Computed values

Experiment gives SrZnO2 (Pnma) a volume of 13.90 Å³/atom (diffraction). At the r²SCAN level, SrZnO₂ in R-3m shows an average volume per atom of 18.9 Å^3/atom. According to r²SCAN, MgSc₃Ru₂ in P4/mmm has a ΔHf of -0.51 eV/atom. According to vdW-DF-cx, a Zn_{Bi} center in BiFeO₃ in R-3 (1 out of 8) (remark: doubtful: it includes the strain energy of another functional's geometry) has a ΔE_sub of -2.87 eV. At the r2SCAN+rVV10 level, Cs₂WO₂F₄ in C2/m (remark: doubtful: it includes the strain energy of another functional's geometry) shows a ΔHf of -2.81 eV/atom. At the r2SCAN+rVV10 level, a Vac_{Ti}⁰ center (site 1 of 2) in ZnPbTi₄N₂ in P-6m2 (32-atom supercell, referenced to the pure elements) shows a ΔEf of 3.53 eV. At the PBEsol level, a Cr_{Ca} center in titanite-type CaGe₂O₅ in C2/c (1 out of 4) shows a total spin moment per cell of 3.931 μ_B and a largest local spin magnetic moment μ_spin of 3.149 μ_B. At the HSE06 level, the (010) face of SrMg₂O₃ in Immm (6.2 Å thick layer) shows an ionization energy of 4.83 eV. According to PBEsol, the (001) face of Sc₂Ta₃C₄ in C2/m (20.6 Å thick layer) has a D(E) averaged from about 0.2 eV below to about 0.2 eV above EF of 0.330 states/eV per atom. According to mTASK, the (100) face of ZrIn₂Ga in I4/mmm (6.1 Å thick layer) (remark: doubtful: the run may have ended in a false, metastable or unconverged electronic or spin state) has a vacuum work function of 3.70 eV. According to r²SCAN, Mg₄CuAu₂Ge in C2/m has an average volume per atom of 17.1 Å^3/atom. At the r²SCAN level, a Sc_{Al}⁰ center in ScGa₂AlN₄ in P-4m2 (32-atom supercell, referenced to the pure elements) shows a ΔEf of 0.11 eV. At the r2SCAN+rVV10 level, Ti₅Si in Cmmm shows a calculated band gap of 0.00 eV.